{"formula": "24R-CSi", "case": "Si-site Re (site 6 of 8), Re doping level: 4.17%", "xc": "GGA-PBEsol", "remark": "doubtful", "total spin moment per cell [μ_B]": 1}
{"formula": "tetragonal In₂PtSc(1 0 0) surface", "sg": "No. 139", "case": "d_slab = 11.2 Å", "xc": "r²SCAN", "surface energy [J m-2]": 0.95}
{"formula": "triclinic HINa₂S", "sg": "No. 2", "xc": "DD-RSH-CAM", "calculated width of the largest electronic gap close to E_F [eV]": 5.845, "calculated energy gap between occupied and unoccupied states [eV]": 5.845}
{"formula": "tetragonal As₂CuYb", "sg": "No. 129", "experiment": "volume 17.98 Å³/atom (diffraction)", "xc": "PET-OMat-S (machine-learned potential)", "cell volume per atom [Å3/atom]": 18.3}
{"formula": "HfTiRh6In4", "sg": "Amm2", "xc": "MACE-MPA-0 (machine-learned potential)", "cell volume per atom [Å3/atom]": 16.7}
{"formula": "rhombohedral LaO₃Ti", "sg": "No. 167", "case": "neutral He interstitial, vs. pure elements, 30 atoms/cell", "xc": "r²SCAN", "remark": "doubtful", "formation enthalpy [eV]": 1.98}
{"formula": "triclinic Pb₅S₅TeZn", "sg": "No. 1", "case": "neutral S vacancy (site 1 of 5), vs. pure elements, 24 atoms/cell", "xc": "r²SCAN", "formation enthalpy [eV]": 2.25}
{"formula": "orthorhombic CsMgP₃Zn₃", "sg": "No. 25", "xc": "HSE", "calculated E_gap [eV]": 1.33}
{"formula": "monoclinic BiIrP", "sg": "No. 14", "xc": "GGA-PBEsol", "remark": "without LO-TO splitting", "maximum zone-center phonon frequency (no LO-TO splitting) [cm⁻¹]": 463}
{"formula": "orthorhombic AlCo₃Mn₂(0 1 0) surface", "sg": "No. 65", "case": "d_slab = 11.9 Å", "xc": "r²SCAN", "surface energy [J m-2]": 2.73}
{"formula": "monoclinic AsGa₂InSb₂(0 1 0) surface", "sg": "No. 8", "case": "d_slab = 4.3 Å", "xc": "HSE", "calculated minimum direct energy gap [eV]": 1.988}
{"formula": "monoclinic CNNbTi(0 0 1) surface", "sg": "No. 12", "case": "d_slab = 15.5 Å", "xc": "MACE-MPA-0 (machine-learned potential)", "surface energy [J m-2]": 1.31}